Relaxed structures from a DFT study of interstitial Mo in InSe (R3m)

They can include metastable forms and reference structures, such as a clean host or a free molecule. Learned potentials proposed many of the starting structures, and made any amorphous part.

A periodic cell (In24MoSe24, charge -2), relaxed in r2SCAN+rVV10:
49
Lattice="-8.0384 2.3205 -8.4174 -2.0096 -8.1217 -8.4174 -10.048 1.1602 8.4174" pbc="T T T"
In -10.035 -5.81 -14.044
Se -9.857 -3.594 -12.623
Se -6.123 -5.912 -9.855
Se -8.149 -2.347 -9.845
Se -10.194 -5.88 -9.718
Se -12.142 -2.382 -9.705
In -8.173 -4.721 -8.47
In -4.198 -4.672 -8.546
In -10.092 -1.233 -8.482
In -16.174 -4.688 -8.418
In -12.148 -4.685 -8.375
Mo -4.27 -2.472 -6.95
In -6.71 -3.888 -6.279
In -9.987 -1.215 -5.705
In -14.007 -1.134 -5.695
In -16.028 -4.667 -5.636
In -11.938 -4.705 -5.604
In -18.046 -1.159 -5.61
In -5.908 -0.928 -5.462
In -3.712 -4.638 -5.43
Se -5.936 -5.787 -4.46
Se -9.834 -5.69 -4.543
Se -7.982 -2.283 -4.455
Se -10.072 1.132 -4.451
Se -14.019 -5.845 -4.404
Se -15.981 -2.31 -4.41
Se -12.021 -2.323 -4.425
Se -14.04 1.176 -4.422
Se -6.004 1.34 -4.221
Se -4.039 -2.309 -3.989
Se -14.126 -1.215 -1.567
Se -12.138 -4.69 -1.293
Se -8.168 -4.66 -1.253
Se -6.151 -1.195 -1.291
Se -2.048 -1.191 -1.256
Se -16.152 2.31 -1.318
Se -12.139 2.301 -1.264
Se -10.184 -1.16 -1.229
In -16.147 -0.1 -0.169
In -4.113 -0.029 -0.067
In -10.203 -3.474 0.028
In -6.119 -3.523 -0.049
In -12.318 -0.04 -0.011
In -8.155 -0.049 0.043
In -0.039 -0.022 -0.004
In -4.024 0.063 2.712
In -8.029 0.12 2.814
In -12.172 -0.152 2.899
Se -10.005 -1.16 4.061

A periodic cell (In24MoSe24, charge -2, atomic moments summing to 1.5 μB), relaxed in r2SCAN+rVV10:
49
Lattice="-8.0384 2.3205 -8.4174 -2.0096 -8.1217 -8.4174 -10.048 1.1602 8.4174" pbc="T T T"
In -10.054 -5.814 -14.061
Se -9.891 -3.589 -12.655
Se -6.09 -5.843 -9.837
Se -8.102 -2.343 -9.845
Se -10.145 -5.867 -9.709
Se -12.101 -2.397 -9.681
In -16.154 -4.718 -8.455
In -8.129 -4.684 -8.461
In -10.037 -1.226 -8.482
In -12.139 -4.728 -8.387
In -8.054 2.3 -8.428
Mo -4.268 -2.468 -6.724
In -6.772 -3.899 -6.168
In -16.064 -4.662 -5.672
In -9.987 -1.206 -5.703
In -14.033 -1.147 -5.7
In -11.93 -4.705 -5.628
In -3.887 -4.701 -5.278
In -6.009 -0.984 -5.298
Se -9.867 -5.707 -4.514
Se -16.051 -2.305 -4.468
Se -12.024 -2.327 -4.464
Se -14.055 1.175 -4.462
Se -14.036 -5.768 -4.386
Se -10.08 1.139 -4.445
Se -6.07 -5.846 -4.325
Se -8.079 -2.321 -4.329
Se -6.023 1.36 -4.221
Se -3.97 -2.265 -3.928
Se -14.079 -1.177 -1.968
Se -12.131 -4.687 -1.296
Se -8.109 -4.684 -1.275
Se -6.11 -1.172 -1.262
Se -12.126 2.235 -1.253
Se -16.143 2.257 -1.291
Se -10.17 -1.179 -1.245
Se -2.034 -1.178 -1.245
In -14.192 -3.284 -0.221
In -15.967 -0.236 -0.231
In -12.411 -0.191 -0.119
In -4.069 0.04 -0.063
In -10.15 -3.513 -0.036
In -6.079 -3.519 -0.049
In -8.151 -0.046 0.028
In -10.07 -3.464 2.746
In -4.033 0.071 2.715
In -8.031 0.13 2.788
In -12.126 -0.033 2.931
Se -10.014 -1.156 4.03

A periodic cell (In24MoSe24, charge -1, atomic moments summing to 0.8 μB), relaxed in r2SCAN+rVV10 with forces of up to 0.12 eV/Å left:
49
Lattice="-8.0384 2.3205 -8.4174 -2.0096 -8.1217 -8.4174 -10.048 1.1602 8.4174" pbc="T T T"
In -10.128 -5.814 -14.156
Se -10.037 -3.513 -12.847
Se -12.024 -2.543 -10.15
Se -10.061 -5.821 -9.668
Se -6.022 -5.941 -9.585
Se -8.137 -2.262 -9.617
In -16.053 -4.558 -8.476
In -8.033 -4.638 -8.468
In -4.037 -4.682 -8.418
In -12.03 -4.538 -8.433
In -6.072 -1.159 -8.424
In -10.243 -1.081 -8.326
In -13.809 -1.038 -8.346
In -16.104 -4.591 -5.71
In -8.066 -4.649 -5.696
In -4.055 -4.691 -5.624
In -12.047 -4.579 -5.65
In -14.119 -1.191 -5.557
In -10.041 -1.195 -5.56
In -6.099 -1.154 -5.633
In -12.109 2.334 -5.53
Se -14.084 -5.741 -4.451
Se -6.067 1.209 -4.465
Se -10.061 -5.816 -4.395
Se -4.018 -2.305 -4.363
Se -6.089 -5.758 -4.327
Se -16.138 -2.36 -4.298
Se -8.031 -2.387 -4.333
Se -12.073 -2.328 -4.281
Se -14.096 1.132 -4.255
Se -10.039 1.166 -4.326
Se -1.812 -1.043 -1.905
Se -6.171 -1.01 -1.762
Mo -3.941 -2.268 -1.657
Se -12.039 -4.622 -1.278
Se -7.873 -4.54 -1.251
Se -16.055 2.336 -1.258
Se -14.104 -1.186 -1.245
Se -10.025 -1.143 -1.228
Se -12.034 2.319 -1.237
In -9.972 -3.507 -0.054
In -0.125 -0.058 -0.125
In -7.898 -0.05 -0.028
In -12.07 -0.014 -0.013
In -4.046 -0.237 0.129
In -10.028 -3.534 2.714
In -12.022 0.027 2.768
In -7.969 -0.024 2.758
Se -10.005 -1.198 3.956

A periodic cell (In24MoSe24, charge -1, atomic moments summing to 0.7 μB), relaxed in r2SCAN+rVV10:
49
Lattice="-8.0384 2.3205 -8.4174 -2.0096 -8.1217 -8.4174 -10.048 1.1602 8.4174" pbc="T T T"
In -10.06 -5.821 -14.047
Se -9.884 -3.574 -12.67
Se -6.127 -5.908 -9.868
Se -8.169 -2.349 -9.864
Se -10.191 -5.885 -9.725
Se -12.139 -2.382 -9.707
In -4.207 -4.684 -8.571
In -6.149 -1.31 -8.576
In -8.176 -4.719 -8.512
In -10.105 -1.221 -8.478
In -16.171 -4.686 -8.423
In -12.131 -4.676 -8.371
In -8.095 2.286 -8.414
Mo -4.244 -2.466 -6.965
In -6.769 -3.922 -6.278
In -9.998 -1.206 -5.699
In -14.007 -1.135 -5.689
In -11.922 -4.688 -5.603
In -16.035 -4.62 -5.642
In -18.042 -1.153 -5.627
In -3.8 -4.642 -5.379
In -5.923 -0.96 -5.409
Se -9.834 -5.692 -4.529
Se -14.026 -5.803 -4.406
Se -5.992 -5.785 -4.437
Se -15.996 -2.288 -4.393
Se -12.02 -2.316 -4.41
Se -7.986 -2.308 -4.45
Se -10.08 1.132 -4.429
Se -14.043 1.17 -4.41
Se -6.005 1.34 -4.248
Se -4 -2.282 -4.001
Se -14.104 -1.184 -1.523
Se -12.134 -4.694 -1.274
Se -8.142 -4.681 -1.283
Se -6.134 -1.2 -1.296
Se -2.056 -1.189 -1.266
Se -16.159 2.273 -1.274
Se -12.128 2.299 -1.259
Se -10.137 -1.19 -1.246
In -12.207 -0.045 -0.066
In -4.109 -0.028 -0.062
In -10.154 -3.514 0.01
In -6.113 -3.526 -0.045
In -8.122 -0.05 0.045
In -4.031 0.049 2.721
In -8.017 0.123 2.816
In -12.142 -0.072 2.911
Se -10.025 -1.149 4.037

A periodic cell (In64MoSe64, charge -2), relaxed in r2SCAN+rVV10:
129
Lattice="-16.0767 0 0 -8.0384 -13.9229 0 -8.0384 -4.641 16.8348" pbc="T T T"
In -8.052 -13.919 0.001
In -18.123 -10.455 0.006
In -4.052 -6.972 0.001
In -8.072 -0.008 0.002
In -12.082 -6.963 2.742
In -8.061 -6.959 2.747
In -24.128 -13.916 2.784
In -20.123 -13.923 2.773
In -16.112 -13.927 2.784
In -12.078 -13.925 2.769
In -18.124 -10.451 2.786
In -14.094 -10.453 2.768
In -22.135 -10.442 2.77
In -10.063 -10.446 2.761
In -20.129 -6.971 2.784
In -16.108 -6.963 2.768
In -18.107 -3.48 2.772
In -14.087 -3.474 2.766
In -10.069 -3.482 2.751
In -6.056 -3.484 2.768
Se -16.107 -11.605 4.044
Se -12.074 -11.603 4.03
Se -18.115 -8.127 4.044
Se -14.09 -8.124 4.019
Se -10.071 -8.119 4.017
Se -6.071 -8.124 4.047
Se -16.095 -4.639 4.031
Se -12.077 -4.646 4.021
Se -8.068 -4.646 4.035
Se -4.043 -4.642 4.04
Se -10.082 -1.174 4.046
Se -6.053 -1.163 4.039
Se -2.029 -1.159 4.04
Se -20.136 -11.609 4.052
Se -8.062 -11.598 4.052
Se -14.087 -1.163 4.052
Se -12.092 -6.991 6.861
Se -14.136 -10.531 6.971
Se -16.18 -6.962 6.977
Se -16.122 -13.952 7.123
Se -12.065 -13.939 7.139
Se -18.192 -10.489 7.076
Se -10.091 -10.464 7.121
Se -20.156 -6.977 7.127
Se -18.11 -3.472 7.132
Se -14.11 -3.484 7.096
Se -6.05 -3.488 7.135
Se -20.132 -13.956 7.153
Se -24.135 -13.924 7.17
Se -22.184 -10.423 7.165
Se -8.121 -6.934 7.213
Se -10.074 -3.516 7.177
In -12.209 -9.295 8.28
In -14.132 -5.895 8.268
In -18.122 -12.777 8.431
In -14.107 -12.754 8.36
In -22.114 -12.748 8.418
In -10.076 -12.749 8.415
In -20.141 -9.295 8.434
In -16.182 -9.334 8.358
In -8.146 -9.268 8.45
In -10.27 -5.865 8.42
In -18.102 -5.832 8.354
In -6.066 -5.808 8.415
In -12.11 -2.377 8.421
In -16.083 -2.343 8.403
In -8.064 -2.332 8.41
In -4.039 -2.329 8.407
Mo -12.302 -7.104 9.897
In -14.733 -8.514 10.572
In -14.055 -12.672 11.148
In -18.004 -5.839 11.142
In -28.12 -16.237 11.186
In -24.099 -16.231 11.191
In -20.059 -16.208 11.202
In -16.061 -16.222 11.189
In -26.101 -12.758 11.204
In -22.05 -12.743 11.206
In -18.028 -12.6 11.216
In -24.04 -9.29 11.227
In -19.915 -9.32 11.217
In -22.07 -5.8 11.194
In -10.164 -5.921 11.319
In -11.722 -9.284 11.404
In -13.929 -5.54 11.396
Se -17.848 -10.314 12.338
Se -24.088 -13.916 12.446
Se -20.023 -13.878 12.447
Se -16.037 -13.893 12.421
Se -12.061 -13.911 12.427
Se -13.952 -10.401 12.399
Se -20.045 -6.948 12.422
Se -16 -6.902 12.401
Se -18.073 -3.494 12.422
Se -10.015 -3.489 12.44
Se -22.004 -10.427 12.46
Se -7.995 -6.952 12.473
Se -6.011 -3.47 12.457
Se -22.086 -17.166 12.618
Se -25.891 -10.556 12.643
Se -12.05 -6.948 12.848
Se -16.096 -16.249 15.547
Se -22.135 -12.773 15.546
Se -18.104 -12.763 15.525
Se -14.086 -12.763 15.538
Se -20.112 -9.28 15.528
Se -16.091 -9.279 15.506
Se -18.107 -5.801 15.544
Se -24.155 -16.251 15.568
Se -28.161 -16.247 15.552
Se -20.109 -16.244 15.559
Se -26.158 -12.781 15.571
Se -24.127 -9.278 15.568
Se -12.079 -9.295 15.571
Se -22.127 -5.798 15.553
Se -14.098 -5.798 15.569
Se -10.059 -5.798 15.57
In -22.132 -15.093 16.817
In -18.098 -15.072 16.813
In -14.094 -15.078 16.816
In -24.143 -11.609 16.818
In -20.114 -11.602 16.789
In -16.1 -11.589 16.791
In -22.108 -8.119 16.819
In -18.095 -8.132 16.795
In -14.106 -8.133 16.815
In -10.07 -8.125 16.827
In -20.115 -4.645 16.82
In -12.081 -4.643 16.824

A periodic cell (In24MoSe24), relaxed in HSE06 with forces of up to 0.17 eV/Å left:
49
Lattice="-8.0384 2.3205 -8.4174 -2.0096 -8.1217 -8.4174 -10.048 1.1602 8.4174" pbc="T T T"
In -10.119 -5.805 -14.135
Se -10.032 -3.509 -12.849
Se -12.034 -2.487 -10.208
Se -10.055 -5.818 -9.662
Se -6.025 -5.972 -9.567
Se -8.158 -2.264 -9.596
In -16.06 -4.566 -8.464
In -8.026 -4.648 -8.465
In -12.037 -4.54 -8.457
In -4.035 -4.683 -8.428
In -6.073 -1.163 -8.433
In -10.25 -1.06 -8.325
In -13.83 -1.03 -8.279
In -16.092 -4.6 -5.699
In -12.049 -4.569 -5.662
In -8.062 -4.648 -5.7
In -4.032 -4.689 -5.64
In -6.09 -1.132 -5.647
In -14.104 -1.169 -5.496
In -10.059 -1.15 -5.549
In -12.082 2.305 -5.518
Se -14.065 -5.743 -4.452
Se -6.064 1.214 -4.469
Se -10.065 -5.811 -4.437
Se -6.071 -5.774 -4.379
Se -8.044 -2.362 -4.387
Se -4.017 -2.305 -4.387
Se -16.132 -2.354 -4.319
Se -12.054 -2.328 -4.288
Se -14.09 1.163 -4.258
Se -10.024 1.179 -4.309
Se -1.874 -1.095 -1.856
Se -6.143 -1.062 -1.815
Mo -4.013 -2.315 -1.657
Se -12.044 -4.643 -1.265
Se -7.855 -4.534 -1.208
Se -14.097 -1.182 -1.24
Se -10.023 -1.16 -1.217
Se -16.073 2.338 -1.242
Se -12.038 2.33 -1.235
In -0.123 -0.063 -0.1
In -9.981 -3.523 -0.042
In -7.913 -0.058 -0.048
In -12.068 -0.01 -0.01
In -4.034 -0.269 0.129
In -10.031 -3.519 2.725
In -7.963 -0.02 2.748
In -12.011 0.038 2.771
Se -9.998 -1.179 3.947

A periodic cell (In24MoSe24, charge -1, net moment 1 μB), relaxed in HSE06:
49
Lattice="-8.0384 2.3205 -8.4174 -2.0096 -8.1217 -8.4174 -10.048 1.1602 8.4174" pbc="T T T"
In -10.029 -5.801 -14.073
Se -10.065 -3.507 -12.793
Se -6.073 -5.853 -9.781
Se -10.038 -5.791 -9.68
Se -12.073 -2.325 -9.672
Se -8.058 -2.312 -9.742
In -7.991 -4.611 -8.458
In -16.089 -4.714 -8.437
In -12.06 -4.652 -8.432
In -10.038 -1.177 -8.446
In -16.083 -4.697 -5.659
In -12.041 -4.641 -5.653
In -7.963 -4.59 -5.681
In -14.094 -1.17 -5.661
In -10.025 -1.163 -5.669
In -5.889 -1.22 -5.576
In -4.075 -4.597 -5.527
Se -16.122 -2.328 -4.452
Se -10 -5.77 -4.429
Se -12.049 -2.309 -4.425
Se -8.029 -2.295 -4.394
Se -14.065 1.16 -4.421
Se -10.047 1.161 -4.425
Se -6.042 1.154 -4.38
Se -6.066 -5.847 -4.337
Se -14.036 -5.735 -4.336
Se -3.975 -2.332 -4.051
Se -14.035 -1.189 -1.632
Se -12.07 -4.682 -1.302
Se -6.041 -1.177 -1.262
Se -2.01 -1.167 -1.258
Se -10.03 -1.137 -1.312
Se -16.097 2.291 -1.286
Se -12.037 2.379 -1.349
Se -8.097 -4.66 -1.227
In -14.126 -3.449 -0.165
In -12.119 0.029 -0.165
In -15.97 -0.11 -0.125
In -6.07 -3.506 -0.018
In -10.131 -3.44 -0.018
In -8.049 0.006 -0.021
In -4.03 0.001 -0.031
In -18.072 3.467 -0.016
Mo -13.977 -1.213 1.364
In -4.022 0.009 2.75
In -10.127 -3.432 2.762
In -8.038 0.024 2.759
In -12.113 0.031 2.901
Se -10.017 -1.126 4.048

A periodic cell (In24MoSe24, charge -2), relaxed in HSE06:
49
Lattice="-8.0384 2.3205 -8.4174 -2.0096 -8.1217 -8.4174 -10.048 1.1602 8.4174" pbc="T T T"
In -10.038 -5.806 -14.049
Se -9.851 -3.59 -12.647
Se -6.113 -5.917 -9.835
Se -8.154 -2.331 -9.826
Se -10.183 -5.875 -9.701
Se -12.138 -2.379 -9.691
In -6.097 -1.27 -8.572
In -8.163 -4.713 -8.471
In -4.197 -4.66 -8.544
In -10.097 -1.225 -8.474
In -16.175 -4.699 -8.419
In -12.145 -4.684 -8.376
Mo -4.277 -2.481 -6.95
In -6.703 -3.885 -6.282
In -9.983 -1.22 -5.702
In -14.015 -1.138 -5.692
In -16.029 -4.667 -5.644
In -11.941 -4.708 -5.607
In -18.046 -1.156 -5.62
In -5.891 -0.926 -5.463
In -3.712 -4.632 -5.437
Se -5.924 -5.778 -4.473
Se -9.849 -5.703 -4.548
Se -7.963 -2.271 -4.473
Se -10.07 1.132 -4.474
Se -14.023 -5.842 -4.425
Se -15.992 -2.317 -4.425
Se -12.025 -2.324 -4.444
Se -14.04 1.175 -4.441
Se -6.006 1.351 -4.243
Se -4.035 -2.312 -4.005
Se -14.132 -1.21 -1.554
Se -12.145 -4.691 -1.275
Se -6.139 -1.194 -1.276
Se -16.165 2.3 -1.29
Se -8.159 -4.666 -1.229
Se -10.184 -1.16 -1.205
Se -2.05 -1.192 -1.247
Se -12.135 2.288 -1.24
In -4.105 -0.029 -0.059
In -10.203 -3.481 0.024
In -6.113 -3.52 -0.044
In -12.327 -0.059 -0.01
In -8.147 -0.051 0.041
In -0.049 -0.021 -0.001
In -4.023 0.07 2.716
In -8.033 0.114 2.812
In -12.194 -0.146 2.893
Se -10.023 -1.157 4.031

A periodic cell (In24MoSe24, charge +4), relaxed in HSE06:
49
Lattice="-8.0384 2.3205 -8.4174 -2.0096 -8.1217 -8.4174 -10.048 1.1602 8.4174" pbc="T T T"
In -10.006 -5.79 -14.077
Se -10.035 -3.452 -12.858
Se -6.065 -5.871 -9.79
Se -10.076 -5.794 -9.758
Se -8.095 -2.335 -9.794
Se -12.191 -2.18 -9.639
In -16.046 -4.726 -8.464
In -12.128 -4.7 -8.505
In -8.036 -4.649 -8.536
In -9.95 -1.107 -8.424
In -14.094 -1.153 -8.004
In -3.984 -4.698 -5.79
In -6.046 -1.068 -5.83
In -16.077 -4.66 -5.652
In -8.036 -4.673 -5.749
In -12.064 -4.624 -5.694
In -10.062 -1.14 -5.575
In -12.028 2.258 -5.609
In -14.063 -1.146 -5.168
Se -10.039 -5.803 -4.485
Se -14.05 -5.804 -4.407
Se -7.858 -2.388 -4.378
Se -4.23 -2.417 -4.404
Se -6.015 1.133 -4.393
Se -5.997 -5.664 -4.324
Se -16.157 -2.382 -4.32
Se -11.968 -2.388 -4.284
Se -10.001 1.183 -4.347
Se -14.066 1.291 -4.287
Mo -5.989 -3.454 -2.681
Se -14.103 -1.184 -1.377
Se -16.057 2.387 -1.381
Se -12.016 -4.658 -1.337
Se -7.859 -4.558 -1.309
Se -5.991 -1.319 -1.29
Se -1.956 -1.157 -1.294
Se -10.134 -1.133 -1.332
Se -12.083 2.239 -1.333
In -14.091 -3.516 -0.165
In -16.116 0.028 -0.197
In -10.073 -3.424 -0.087
In -8.134 0.002 -0.104
In -11.995 -6.944 -0.028
In -12.171 -0.059 -0.014
In -3.906 0.018 -0.029
In -10.021 -3.49 2.725
In -8.02 -0.006 2.711
In -12.04 -0.003 2.809
Se -10.016 -1.176 3.983

A periodic cell (In24MoSe24, charge +4, net moment 2 μB), relaxed in HSE06 with forces of up to 0.12 eV/Å left:
49
Lattice="-8.0384 2.3205 -8.4174 -2.0096 -8.1217 -8.4174 -10.048 1.1602 8.4174" pbc="T T T"
In -10.013 -5.789 -14.085
Se -10.047 -3.469 -12.854
Se -6.052 -5.861 -9.775
Se -10.078 -5.81 -9.77
Se -8.083 -2.327 -9.774
Se -12.196 -2.208 -9.593
In -8.05 -4.66 -8.556
In -16.032 -4.7 -8.469
In -12.1 -4.698 -8.484
In -9.982 -1.12 -8.443
In -14.088 -1.128 -8.001
In -8.067 -4.687 -5.773
In -3.962 -4.682 -5.796
In -6.018 -1.093 -5.808
In -16.063 -4.633 -5.66
In -12.06 -4.63 -5.669
In -10.109 -1.137 -5.6
In -12.062 2.222 -5.618
In -14.072 -1.15 -5.24
Se -10.035 -5.798 -4.451
Se -14.061 -5.795 -4.389
Se -6.004 -5.68 -4.405
Se -7.899 -2.39 -4.433
Se -4.137 -2.396 -4.439
Se -6.011 1.135 -4.433
Se -10.009 1.179 -4.364
Se -16.159 -2.374 -4.305
Se -11.979 -2.386 -4.271
Se -14.082 1.272 -4.259
Mo -6.004 -3.478 -2.814
Se -14.085 -1.182 -1.355
Se -12.001 -4.66 -1.346
Se -1.981 -1.159 -1.291
Se -10.101 -1.135 -1.331
Se -12.058 2.272 -1.332
Se -16.054 2.372 -1.346
Se -7.875 -4.554 -1.204
Se -6.032 -1.307 -1.228
In -14.065 -3.523 -0.166
In -16.098 0.015 -0.175
In -10.072 -3.418 -0.065
In -8.123 0.005 -0.072
In -12.015 -6.944 -0.049
In -12.131 -0.036 -0.039
In -3.952 0.004 -0.04
In -10.029 -3.485 2.746
In -8.031 -0.007 2.747
In -11.989 0.034 2.786
Se -10.028 -1.177 4.019

A periodic cell (In24MoSe24, charge -4), relaxed in HSE06 with forces of up to 0.12 eV/Å left:
49
Lattice="-8.0384 2.3205 -8.4174 -2.0096 -8.1217 -8.4174 -10.048 1.1602 8.4174" pbc="T T T"
In -10.03 -5.794 -14.024
Se -9.857 -3.617 -12.579
Se -6.081 -5.829 -9.815
Se -8.077 -2.342 -9.823
Se -10.138 -5.857 -9.673
Se -12.11 -2.394 -9.613
In -10.001 -1.238 -8.483
In -16.147 -4.783 -8.434
In -12.185 -4.765 -8.404
In -8.106 -4.67 -8.401
In -8.046 2.317 -8.398
In -14.105 -1.191 -8.348
Mo -4.256 -2.452 -6.691
In -6.657 -3.833 -6.164
In -16.068 -4.76 -5.664
In -9.922 -1.243 -5.719
In -11.981 -4.754 -5.648
In -14.051 -1.156 -5.564
In -3.734 -4.67 -5.361
In -5.9 -0.877 -5.352
Se -9.873 -5.713 -4.598
Se -16.138 -2.362 -4.557
Se -11.97 -2.368 -4.524
Se -10.089 1.126 -4.51
Se -14.057 1.25 -4.521
Se -5.962 -5.821 -4.369
Se -14.034 -5.785 -4.348
Se -8.003 -2.256 -4.349
Se -6.035 1.413 -4.151
Se -4.095 -2.355 -3.872
Se -14.116 -1.187 -2.248
Se -12.152 -4.688 -1.277
Se -10.213 -1.172 -1.264
Se -12.142 2.206 -1.271
Se -16.158 2.265 -1.272
Se -6.115 -1.183 -1.193
Se -2.013 -1.18 -1.22
Se -8.108 -4.676 -1.138
In -14.186 -3.125 -0.284
In -15.827 -0.279 -0.296
In -12.607 -0.291 -0.173
In -4.053 0.061 -0.075
In -10.216 -3.468 -0.015
In -8.211 -0.061 0.009
In -4.019 0.127 2.688
In -10.147 -3.427 2.756
In -8.095 0.106 2.768
In -12.235 -0.105 2.942
Se -10.018 -1.154 4.072

A periodic cell (In24MoSe24, charge -3, net moment 1 μB), relaxed in HSE06 with forces of up to 0.14 eV/Å left:
49
Lattice="-8.0384 2.3205 -8.4174 -2.0096 -8.1217 -8.4174 -10.048 1.1602 8.4174" pbc="T T T"
In -10.048 -5.798 -14.057
Se -9.86 -3.611 -12.621
Se -6.061 -5.804 -9.818
Se -8.073 -2.33 -9.8
Se -10.12 -5.842 -9.676
Se -12.096 -2.371 -9.658
In -16.151 -4.724 -8.492
In -10.014 -1.219 -8.478
In -2.023 -8.107 -8.422
In -12.161 -4.726 -8.415
In -8.089 -4.665 -8.431
Mo -4.261 -2.393 -6.622
In -6.702 -3.889 -6.149
In -16.051 -4.79 -5.722
In -11.954 -4.755 -5.657
In -14.047 -1.17 -5.659
In -9.98 -1.24 -5.708
In -3.796 -4.643 -5.278
In -6.066 -0.992 -5.239
Se -16.065 -2.416 -4.551
Se -9.884 -5.723 -4.54
Se -12.019 -2.374 -4.515
Se -10.075 1.126 -4.49
Se -14.037 1.204 -4.528
Se -14.023 -5.874 -4.443
Se -5.988 -5.836 -4.339
Se -8.114 -2.359 -4.311
Se -6.032 1.381 -4.227
Se -4.071 -2.25 -3.859
Se -14.134 -1.168 -2.178
Se -12.171 -4.643 -1.253
Se -12.13 2.244 -1.292
Se -16.162 2.274 -1.285
Se -8.116 -4.646 -1.216
Se -2.018 -1.171 -1.228
Se -10.245 -1.137 -1.215
Se -6.122 -1.141 -1.207
In -14.2 -3.096 -0.251
In -15.854 -0.239 -0.255
In -12.623 -0.186 -0.175
In -4.047 0.08 -0.075
In -10.191 -3.461 -0.025
In -6.07 -3.494 -0.012
In -8.21 -0.034 0.024
In -4.007 0.105 2.694
In -10.065 -3.502 2.75
In -8.053 0.115 2.781
In -12.073 -0.242 2.986
Se -9.918 -1.245 4.107

A periodic cell (In24MoSe24, charge +4, net moment 4 μB), relaxed in HSE06:
49
Lattice="-8.0384 2.3205 -8.4174 -2.0096 -8.1217 -8.4174 -10.048 1.1602 8.4174" pbc="T T T"
In -10.015 -5.79 -14.083
Se -10.042 -3.467 -12.859
Se -6.052 -5.868 -9.781
Se -10.078 -5.805 -9.762
Se -8.084 -2.337 -9.773
Se -12.195 -2.214 -9.59
In -8.044 -4.667 -8.55
In -16.036 -4.695 -8.472
In -12.102 -4.701 -8.476
In -9.977 -1.126 -8.442
In -14.083 -1.112 -8.014
In -8.063 -4.689 -5.77
In -3.963 -4.689 -5.801
In -6.017 -1.097 -5.813
In -16.057 -4.628 -5.662
In -12.063 -4.621 -5.665
In -10.114 -1.134 -5.6
In -12.06 2.208 -5.619
In -14.071 -1.138 -5.251
Se -10.039 -5.793 -4.45
Se -14.059 -5.789 -4.386
Se -6.002 -5.686 -4.392
Se -7.9 -2.391 -4.432
Se -4.134 -2.4 -4.438
Se -6.007 1.136 -4.442
Se -10.007 1.177 -4.359
Se -16.149 -2.369 -4.309
Se -11.986 -2.375 -4.273
Se -14.082 1.273 -4.254
Mo -5.999 -3.475 -2.825
Se -14.085 -1.187 -1.358
Se -12.007 -4.663 -1.345
Se -1.975 -1.16 -1.283
Se -10.105 -1.136 -1.321
Se -12.061 2.265 -1.32
Se -16.054 2.367 -1.348
Se -7.872 -4.544 -1.214
Se -6.041 -1.288 -1.245
In -14.071 -3.528 -0.171
In -16.099 0.008 -0.182
In -10.078 -3.422 -0.064
In -8.131 0.013 -0.062
In -12.011 -6.947 -0.045
In -12.138 -0.044 -0.033
In -3.954 0.002 -0.041
In -10.022 -3.486 2.744
In -11.989 0.039 2.789
In -8.031 -0.003 2.754
Se -10.03 -1.177 4.017

A periodic cell (In24MoSe24, charge +2, net moment 2 μB), relaxed in HSE06:
49
Lattice="-8.0384 2.3205 -8.4174 -2.0096 -8.1217 -8.4174 -10.048 1.1602 8.4174" pbc="T T T"
In -10.017 -5.799 -14.084
Se -10.044 -3.474 -12.844
Se -6.048 -5.873 -9.793
Se -10.092 -5.82 -9.769
Se -8.106 -2.332 -9.764
Se -12.178 -2.203 -9.643
In -8.049 -4.678 -8.561
In -16.043 -4.675 -8.463
In -12.096 -4.662 -8.498
In -10.021 -1.126 -8.422
In -14.035 -1.11 -8.043
In -8.04 -4.738 -5.795
In -3.979 -4.7 -5.786
In -6.034 -1.117 -5.81
In -16.069 -4.632 -5.665
In -12.04 -4.619 -5.697
In -10.053 -1.147 -5.591
In -12.05 2.284 -5.617
In -14.05 -1.141 -5.29
Se -10.034 -5.803 -4.455
Se -7.893 -2.458 -4.456
Se -14.044 -5.781 -4.409
Se -5.996 -5.676 -4.376
Se -4.137 -2.404 -4.447
Se -6.008 1.121 -4.429
Se -10.017 1.178 -4.37
Se -16.141 -2.358 -4.322
Se -11.972 -2.377 -4.291
Se -14.074 1.27 -4.283
Mo -6.02 -3.409 -2.76
Se -12.001 -4.656 -1.333
Se -14.087 -1.191 -1.339
Se -1.977 -1.157 -1.277
Se -10.118 -1.14 -1.309
Se -12.071 2.274 -1.313
Se -16.055 2.368 -1.341
Se -7.885 -4.533 -1.197
Se -6.027 -1.279 -1.249
In -16.116 0.006 -0.166
In -14.081 -3.543 -0.148
In -8.111 -0.006 -0.068
In -12.014 -6.946 -0.029
In -10.068 -3.425 -0.042
In -12.142 -0.032 -0.01
In -3.971 -0.008 -0.027
In -8.034 -0.007 2.735
In -10.037 -3.48 2.75
In -12.026 0.023 2.801
Se -10.034 -1.164 4.02

A periodic cell (In24MoSe24, charge +2, net moment 4 μB), relaxed in HSE06:
49
Lattice="-8.0384 2.3205 -8.4174 -2.0096 -8.1217 -8.4174 -10.048 1.1602 8.4174" pbc="T T T"
In -10.014 -5.815 -14.078
Se -10.059 -3.487 -12.842
Se -6.037 -5.862 -9.788
Se -8.091 -2.32 -9.763
Se -10.092 -5.79 -9.748
Se -12.202 -2.205 -9.599
In -8.032 -4.667 -8.559
In -16.062 -4.696 -8.452
In -12.11 -4.676 -8.472
In -10 -1.113 -8.447
In -14.096 -1.097 -8.036
In -8.03 -4.744 -5.791
In -3.975 -4.719 -5.808
In -6.003 -1.094 -5.824
In -16.065 -4.638 -5.659
In -12.044 -4.627 -5.678
In -10.106 -1.14 -5.626
In -12.028 2.27 -5.635
In -14.076 -1.15 -5.287
Se -7.908 -2.408 -4.498
Se -4.11 -2.399 -4.49
Se -14.046 -5.799 -4.41
Se -10.023 -5.778 -4.436
Se -5.985 -5.759 -4.433
Se -9.995 1.135 -4.367
Se -5.996 1.119 -4.417
Se -16.156 -2.372 -4.31
Se -11.982 -2.375 -4.295
Se -14.063 1.254 -4.296
Mo -6.047 -3.44 -2.833
Se -14.068 -1.177 -1.354
Se -12.004 -4.657 -1.332
Se -1.982 -1.152 -1.284
Se -10.073 -1.143 -1.296
Se -12.07 2.287 -1.315
Se -16.074 2.371 -1.344
Se -7.916 -4.567 -1.174
Se -6.04 -1.232 -1.166
In -14.071 -3.524 -0.159
In -16.092 0.014 -0.176
In -12.027 -6.944 -0.025
In -10.082 -3.43 -0.027
In -12.11 -0.03 -0.033
In -8.101 0.033 -0.023
In -3.971 0.014 -0.004
In -10.048 -3.483 2.762
In -12.004 0.02 2.767
In -8.03 0.005 2.763
Se -10.037 -1.166 4.023
